DFT results

CdPbGeO4 (Pmc21) | HSEsol+SOC (remark: doubtful) | theoretical smallest direct gap 0.399 eV
cesium nitrite (CsNO<sub>2</sub>) (Cm) | HSE | volume 25 Å3/atom
Cs2PoI6 (I4/m), +4.5% biaxial strain in the (001) plane | HSEsol | theoretical smallest direct gap 2.484 eV
CaLa<sub>2</sub>SbN (P4/mmm) | HSE | theoretical band gap 0.0 eV
La<sub>2</sub>InGaO<sub>6</sub> (R-3) | r²SCAN | static k value 43
ZrV<sub>2</sub>N (P4/nmm) | SevenNet-l3i5 (machine-learned potential) | bulk modulus B<sub>0</sub> 179 GPa
LiInO2 (R3m) | DFT-LDA | theoretical band gap 2.1 eV; vs experimental value: LiInO2 (I41/amd): optical gap 4.0 eV (from a Tauc plot, at an unstated temperature, by diffuse reflectance, on a powder)
CsTlTiF<sub>6</sub> (P312) | rSCAN (remark: doubtful: it includes the strain energy of another functional's geometry) | ΔE<sub>f</sub> -3.2 eV atom⁻¹
NiPtCu<sub>8</sub> (P4/m), (001) plane strained biaxially by +0.8% | PET-MAD-S 1.6 (machine-learned potential) | wavenumber of the lowest-lying optical phonon at the Brillouin zone centre (negative if imaginary) 107.0 cm-1
RbKSe (Pnma) | mBEEF | ΔE<sub>f</sub> -1.2 eV atom⁻¹
Pb<sub>2</sub>HgSnSe<sub>4</sub> (R-3m) | GGA-PBEsol (remark: doubtful: the cell is unstable against strain in DFT) | elastic stiffness c11 70.86 GPa | elastic stiffness c12 58.12 GPa | elastic stiffness c13 46.67 GPa | elastic stiffness c33 76.44 GPa | elastic stiffness c44 -2.43 GPa
Al<sub>5</sub>PSb<sub>4</sub> (R3m) | r²SCAN | wavenumber of the lowest-lying optical phonon at the Brillouin zone centre (negative if imaginary) 41.41 cm-1 | average lattice thermal conductivity at room temperature 26.45 W/(m K) | phonon thermal conductivity κ<sub>ph</sub> in the plane normal to c at room temperature 29.59 W/(m K) | κ<sub>l</sub>,avg (300 K, no isotope scattering) 27.07 W/(m K)